DFT results

Within r²SCAN, Ti3MnPt2Si3 [Amm2] is found to have a net magnetic moment μ of 0.17 Bohr magnetons per atom.
Within r²SCAN+rVV10, NiSnO₂(OH)₂ [Pc, #7] is found to have a mean atomic volume of 9.7 Å³/atom.
Rb₅Mn₆Sb₄As₂ [I4/mmm, #139] was studied in PBE, where its mass per unit volume equals 4.11 g/cm3, its signed distance to the hull of all other phases (positive above) equals 100 meV atom⁻¹, its energy of cohesion equals 2.80 eV atom⁻¹ and its DOS at EF equals 0.34 per eV per atom.
K₂MgZnF₆ [P4/mmm, #123] was studied in HSE06, where its net magnetic moment μ equals 0.00 Bohr magnetons per atom.
monoclinic Rb₂KLuF₆ was studied in HSE06, where its calculated E_gap equals 8.26 eV.
MgSiO2(OH)2 [Pm] was studied in DD-r²SCANH, where its offset of the lowest direct gap above the band gap computed with DD-r²SCANH equals 0.00 eV.
quartz-type BPO4 [P3121] was studied in G0W0 from r²SCAN, where its calculated direct–fundamental quasiparticle gap difference (G₀W₀, electron–hole interaction neglected) equals 0.14 eV.
Within r²SCAN+U, ThVO3 [Pnma] is found to have a formation energy per atom of -3.34 eV atom⁻¹.
Within HSE06, Pb₄GeTe₅ [R3̄m, #166] is found to have a calculated E_gap of 0.97 eV.
Within r²SCAN+rVV10, SrPb₂I₆ [P3̄1m, #162] is found to have a net magnetic moment μ of 0.00 Bohr magnetons per atom.
In experiments on Y2Cu2O5 (Pna21), the volume is 13.07 Å³/atom (diffraction). Y₂Cu₂O₅ [I4₁/amd, #141] was studied in r²SCAN, where its mean atomic volume equals 13.4 Å³/atom.
Within r²SCAN, Cs₃Au₃Sb₂ [Cmme, #67] is found to have a formation energy per atom of -0.56 eV atom⁻¹.